When Nb5Mn4Co in P4/mmm is calculated with PET-OMat-S (machine-learned potential), the C44 is 60.97 GPa, the isotropic Poisson ratio (VRH) is 0.333, the longitudinal sound velocity v<sub>l</sub> (polycrystalline) is 5.889 km/s, the S-wave velocity of the polycrystalline material is 2.946 km/s and the θ<sub>D</sub> from the mean sound velocity is 403.3 K. When Sc<sub>3</sub>Zn<sub>2</sub>In in P4/mmm is calculated with PET-OMat-S (machine-learned potential), the C44 is 64.46 GPa, the isotropic Poisson ratio (VRH) is 0.275, the longitudinal sound velocity v<sub>l</sub> (polycrystalline) is 4.810 km/s, the S-wave velocity of the polycrystalline material is 2.679 km/s and the θ<sub>D</sub> from the mean sound velocity is 326.8 K. We ran DFT (r2SCAN) on InAlPBi in P3m1 and found that its C44 is 21.61 GPa, its isotropic Poisson ratio (VRH) is 0.282, its longitudinal sound velocity v<sub>l</sub> (polycrystalline) is 4.056 km/s, its S-wave velocity of the polycrystalline material is 2.236 km/s and its θ<sub>D</sub> from the mean sound velocity is 242.3 K. When LuMnRuGe<sub>2</sub> in I-4m2 is calculated with MACE-MPA-0 (machine-learned potential), the C44 is 51.70 GPa, the isotropic Poisson ratio (VRH) is 0.356, the longitudinal sound velocity v<sub>l</sub> (polycrystalline) is 4.526 km/s, the S-wave velocity of the polycrystalline material is 2.141 km/s and the θ<sub>D</sub> from the mean sound velocity is 279.4 K. We ran PET-OMat-S (machine-learned potential) on Ru7IrNi2 in P3m1 and found that its C44 is 116.4 GPa, its isotropic Poisson ratio (VRH) is 0.281, its longitudinal sound velocity v<sub>l</sub> (polycrystalline) is 6.055 km/s, its S-wave velocity of the polycrystalline material is 3.340 km/s and its θ<sub>D</sub> from the mean sound velocity is 466.9 K. We ran optB88-vdW on GaBSb<sub>2</sub> in P-4m2 and found that its C44 is 48.44 GPa, its isotropic Poisson ratio (VRH) is 0.221, its hardness (Vickers, empirical estimate) is 6.140 GPa, its longitudinal sound velocity v<sub>l</sub> (polycrystalline) is 4.534 km/s, its S-wave velocity of the polycrystalline material is 2.713 km/s and its θ<sub>D</sub> from the mean sound velocity is 308.3 K. When PtCo<sub>2</sub>PdNi<sub>4</sub> in P-4m2 is calculated with EAM (force field), the C44 is 92.29 GPa, the isotropic Poisson ratio (VRH) is 0.353, the longitudinal sound velocity v<sub>l</sub> (polycrystalline) is 4.825 km/s, the S-wave velocity of the polycrystalline material is 2.302 km/s and the θ<sub>D</sub> from the mean sound velocity is 338.1 K. When tetragonal RhCs2Cl4IBr in I4mm is calculated with MACE-MPA-0 (machine-learned potential) (remark: doubtful: it relaxed to a cell whose proportions differ from the given one's by over 8%), the C44 is 5.02 GPa, the isotropic Poisson ratio (VRH) is 0.287, the longitudinal sound velocity v<sub>l</sub> (polycrystalline) is 2.021 km/s, the S-wave velocity of the polycrystalline material is 1.104 km/s and the θ<sub>D</sub> from the mean sound velocity is 111.0 K. We ran DFT (r2SCAN) on Rb<sub>3</sub>TaSeTe<sub>3</sub> in R3m and found that its C44 is 5.22 GPa. When CaMnF<sub>6</sub> in R-3 is calculated with DFT (r2SCAN), the C44 is 35.40 GPa, the highest spin magnetic moment among all atomic sites is 2.773 μ_B, the longitudinal sound velocity v<sub>l</sub> (polycrystalline) is 3.742 km/s, the S-wave velocity of the polycrystalline material is 2.402 km/s and the θ<sub>D</sub> from the mean sound velocity is 329.0 K. We ran DFT (LDA) on ordered LiMg<sub>0.5</sub>Cd<sub>0.5</sub>Bi in P-4m2 and found that its C44 is 24.31 GPa, its isotropic Poisson ratio (VRH) is 0.275, its longitudinal sound velocity v<sub>l</sub> (polycrystalline) is 3.280 km/s, its S-wave velocity of the polycrystalline material is 1.829 km/s and its θ<sub>D</sub> from the mean sound velocity is 206.6 K. We ran DFT-PBEsol on RaNiCl<sub>6</sub> in R-3m and found that its C44 is 8.11 GPa, its isotropic Poisson ratio (VRH) is 0.340, its longitudinal sound velocity v<sub>l</sub> (polycrystalline) is 3.023 km/s, its S-wave velocity of the polycrystalline material is 1.489 km/s and its θ<sub>D</sub> from the mean sound velocity is 172.8 K. We ran SevenNet-0 (machine-learned potential) on ZrCuSi in P6<sub>3</sub>/mmc and found that its C44 is 51.46 GPa, its isotropic Poisson ratio (VRH) is 0.341, its longitudinal sound velocity v<sub>l</sub> (polycrystalline) is 5.398 km/s, its S-wave velocity of the polycrystalline material is 2.650 km/s and its θ<sub>D</sub> from the mean sound velocity is 350.9 K. We ran PET-OMAD-S (machine-learned potential) on Hf<sub>2</sub>VPt in P4/mmm and found that its C44 is 78.63 GPa, its isotropic Poisson ratio (VRH) is 0.329, its longitudinal sound velocity v<sub>l</sub> (polycrystalline) is 4.032 km/s, its S-wave velocity of the polycrystalline material is 2.037 km/s and its θ<sub>D</sub> from the mean sound velocity is 262.5 K. When BiInSe<sub>2</sub> in R-3m is calculated with SevenNet-0 (machine-learned potential), the C44 is 14.01 GPa, the isotropic Poisson ratio (VRH) is 0.312, the longitudinal sound velocity v<sub>l</sub> (polycrystalline) is 2.551 km/s, the S-wave velocity of the polycrystalline material is 1.333 km/s and the θ<sub>D</sub> from the mean sound velocity is 142.1 K. When Ag2AlTlS4 in I-4 is calculated with PET-OMat-S (machine-learned potential), the C44 is 22.25 GPa, the isotropic Poisson ratio (VRH) is 0.363, the longitudinal sound velocity v<sub>l</sub> (polycrystalline) is 3.882 km/s, the S-wave velocity of the polycrystalline material is 1.802 km/s and the θ<sub>D</sub> from the mean sound velocity is 209.6 K. When CsRbPtH<sub>4</sub> in I-4m2 is calculated with PET-OMat-S (machine-learned potential), the C44 is 5.12 GPa, the isotropic Poisson ratio (VRH) is 0.294, the longitudinal sound velocity v<sub>l</sub> (polycrystalline) is 2.185 km/s, the S-wave velocity of the polycrystalline material is 1.179 km/s and the θ<sub>D</sub> from the mean sound velocity is 137.2 K. When CuZnHgBTe4 in I-4 is calculated with PET-OMAD-S (machine-learned potential), the C44 is 31.07 GPa, the isotropic Poisson ratio (VRH) is 0.318, the longitudinal sound velocity v<sub>l</sub> (polycrystalline) is 3.592 km/s, the S-wave velocity of the polycrystalline material is 1.855 km/s and the θ<sub>D</sub> from the mean sound velocity is 209.4 K. We ran PET-OMat-S (machine-learned potential) on Cu<sub>5</sub>Al<sub>3</sub> in P3m1 and found that its C44 is 38.99 GPa, its isotropic Poisson ratio (VRH) is 0.351, its longitudinal sound velocity v<sub>l</sub> (polycrystalline) is 5.172 km/s, its S-wave velocity of the polycrystalline material is 2.477 km/s and its θ<sub>D</sub> from the mean sound velocity is 350.2 K. We ran PET-OMat-S (machine-learned potential) on Ti<sub>2</sub>Ir<sub>2</sub>Co<sub>2</sub>CdGa in P-4m2 (at the lattice parameters of Ti<sub>2</sub>Ir<sub>2</sub>Co<sub>2</sub>ZnGa) and found that its C44 is 117.6 GPa, its isotropic Poisson ratio (VRH) is 0.381, its longitudinal sound velocity v<sub>l</sub> (polycrystalline) is 5.278 km/s, its S-wave velocity of the polycrystalline material is 2.311 km/s and its θ<sub>D</sub> from the mean sound velocity is 325.9 K. We ran DFT-PBEsol on Fe7Ni in I4/mmm and found that its C44 is 120.0 GPa, its isotropic Poisson ratio (VRH) is 0.275, its longitudinal sound velocity v<sub>l</sub> (polycrystalline) is 5.796 km/s, its S-wave velocity of the polycrystalline material is 3.230 km/s and its θ<sub>D</sub> from the mean sound velocity is 481.3 K. We ran SevenNet-l3i5 (machine-learned potential) on CuCo<sub>7</sub> in P-6m2 and found that its C44 is 53.99 GPa, its isotropic Poisson ratio (VRH) is 0.341, its longitudinal sound velocity v<sub>l</sub> (polycrystalline) is 5.324 km/s, its S-wave velocity of the polycrystalline material is 2.613 km/s and its θ<sub>D</sub> from the mean sound velocity is 392.1 K. When La3Ag3Si2Ge in P-62m is calculated with DFT-PBEsol, the C44 is 57.01 GPa, the isotropic Poisson ratio (VRH) is 0.295, the longitudinal sound velocity v<sub>l</sub> (polycrystalline) is 4.247 km/s, the S-wave velocity of the polycrystalline material is 2.289 km/s and the θ<sub>D</sub> from the mean sound velocity is 271.1 K. When SnS in P-6m2 is calculated with PET-OMat-S (machine-learned potential), the C44 is 17.77 GPa, the isotropic Poisson ratio (VRH) is 0.404, the longitudinal sound velocity v<sub>l</sub> (polycrystalline) is 3.501 km/s, the S-wave velocity of the polycrystalline material is 1.404 km/s and the θ<sub>D</sub> from the mean sound velocity is 161.7 K. In the lab, SnS (Pnma) shows a Poisson's ratio of 0.251 (polycrystal, 97% dense, ultrasonic longitudinal and transverse speeds), a longitudinal speed of sound of 3715 m/s (ultrasonic pulse echo) and a transverse speed of sound of 1701 m/s (ultrasonic pulse echo). In the lab, SnS (orthorhombic, Pnma) shows a Debye temperature of 270 K (80 K).